DFT results

C8H22N2O20 [P-1], at 3 GPa
functional: DSH
calculated E_g (direct): 7.373 eV
measured: C8H22N2O20 (P-1) at ambient pressure: optical gap = 4.01 eV

hexagonal WS2 [P-6m2]
functional: r2SCAN+D3(BJ)
calculated band-gap energy: 1.47 eV
measured: WS2 (P-6m2): optical gap = 2.0 eV (film, 1 layer, photoluminescence)

tetragonal CoAg [P4/nmm]
functional: LDA
volume: 13.1 Å3/atom

rhombohedral Co3Pt2Fe3 [R-3m]
functional: r2SCAN
net magnetic moment μ: 1.99 μB per atom

LiC2O2 [C2/m]
functional: MACE-MPA-0 (machine-learned potential)
shear modulus (VRH average): 18.18 GPa
Young's modulus E in the Hill approximation: 48.32 GPa
Poisson's ratio ν_H in the Hill approximation: 0.329
v_L (polycrystal): 6.324 km s⁻¹
S-wave velocity of the polycrystalline material: 3.195 km s⁻¹
elastic Debye temperature θ_D: 469.3 K

delafossite LaCuO2, biaxially strained by -3% in the (11-20) plane
functional: r2SCAN0
calculated E_g (direct): 4.882 eV

Zn2PbSe4 [I-4]
functional: MACE-MPA-0 (machine-learned potential)
shear modulus (VRH average): 14.74 GPa
Young's modulus E in the Hill approximation: 38.29 GPa
elastic tensor component C11: 41.64 GPa
elastic tensor component C12: 27.87 GPa
elastic tensor component C13: 25.30 GPa
elastic tensor component C33: 45.46 GPa

orthorhombic CSe2 [Pbcn]
functional: HSE06
calculated E_g (direct): 2.885 eV